DFT results

| Compound | Symmetry | Case | Functional | Remark | Result | experimental value |
|---|---|---|---|---|---|---|
| wurtzite aluminum nitride | No. 186 | +2.4% [0001]/[1-100] shear strain | RPBE+D4 | - | lowest zone-center optical phonon frequency (negative if imaginary) 233.3 cm-1; mean clamped-ion dielectric constant 4.472 | unstrained AlN (P63mc): electronic permittivity = 4.6 |
| CuAu-ordered Ga0.5Al0.5As | No. 115 | - | GW (G0W0@LDA) | - | calculated minimum direct band gap 1.276 eV | - |
| ordered Cd0.5Mg0.5S0.5Se0.5 | No. 156 | +1.5% equibiaxial strain in (11-20) | PBEsol | - | hole effective mass m_h* harmonically averaged over directions 0.396 m_e; energy difference ΔE with respect to the unstrained lattice 2.596 meV/atom; avg. in-plane stress (+ = tension) 1.123 GPa | - |
| rhombohedral germanium selenide | - | +1% equibiaxial strain in (0001) | PBEsol | without LO-TO splitting | ω_max(Γ) 107 cm-1 | unstrained GeSe (gamma, hexagonal layered, P63mc): highest zone-centre phonon = 269 cm⁻¹ (Raman spectroscopy) |
| Sr2ZrSnO6 | No. 83 | - | MACE-MPA-0+D3(BJ) (machine-learned potential) | - | volume 13.8 Å^3/atom | - |
| ordered Ge0.25Si0.75 | No. 115 | +2% equibiaxial strain in (100) | PBEsol | - | lowest zone-center optical phonon frequency (negative if imaginary) 121.8 cm-1 | - |
| rutile titanium dioxide | No. 136 | +5.4% [110]/[001] shear strain | WC | - | hole effective mass m_h* harmonically averaged over directions 3.357 m_e | unstrained TiO2 (anatase, I41/amd): hole mass = 0.8 m_e |
| Ge2ZrNbO6 | No. 38 | - | SevenNet-l3i5 (machine-learned potential) | - | volume 14.4 Å^3/atom | - |
| W6Mo | No. 69 | - | r²SCAN | - | volume 15.7 Å^3/atom | - |
| tetragonal lanthanum oxychloride | No. 129 | +3% equibiaxial strain in (001) | PBE | - | a 4.253 angstrom; c 6.744 angstrom; mass density 5.182 g/cc; mean distance to the closest neighbouring atom 2.643 angstrom; shortest O–neighbor distance in the first coordination shell 2.419 angstrom; largest O–ligand distance in the first coordination shell 2.419 angstrom | unstrained LaOCl (P4/nmm): density = 5.41 g/cm³; unstrained LaOCl (PbFCl type, P4/nmm): a = 4.113, c = 6.871 Å (X-ray diffraction) |
| AlBN2 | No. 156 | -4.5% (0001) biaxial strain, out-of-plane dimension fixed | PBE | - | ε_s 8.7 | - |
| zinc metasilicate ilmenite | - | - | r²SCAN+rVV10 | - | calculated E_g 4.68 eV | - |